DFT results

| Compound | Space group | Method | Result |
|---|---|---|---|
| Ga<sub>2</sub>Sr<sub>3</sub>O<sub>6</sub> | R-3c | a hybrid's calculation of manganese's light (HSE06 ΔSCF on r²SCAN+U's structure, scaled to measurement) | Mn²⁺ photoluminescence (PL) energy 2.203 eV |
| ordered Bi<sub>2</sub>Sn<sub>0.25</sub>Si<sub>1.75</sub>O<sub>7</sub> | Cm | r²SCANh | volume 14.1 Å³ per atom |
| Ag<sub>3</sub>Mg<sub>9</sub>Sr (20-1) | C2/m | r2SCAN | surface energy 0.83 J/m^2 |
| B<sub>2</sub>AsP | I-42d | r2SCAN | magnetic moment 0.00 μB per atom |
| NaSbI<sub>4</sub> (310) | C2/m | r²SCAN+rVV10 | surface energy 0.20 J/m^2 |
| Rh<sub>3</sub>MgB<sub>2</sub> | P6/mmm | r2SCAN | magnetic moment 0.00 μB per atom |
| ZnCa<sub>2</sub>Ba | P4mm | r2SCAN | E<sub>form</sub> -0.10 eV per atom |
| ScBiS<sub>2</sub> | C2/c | r²SCAN+rVV10 | E<sub>form</sub> -1.44 eV per atom |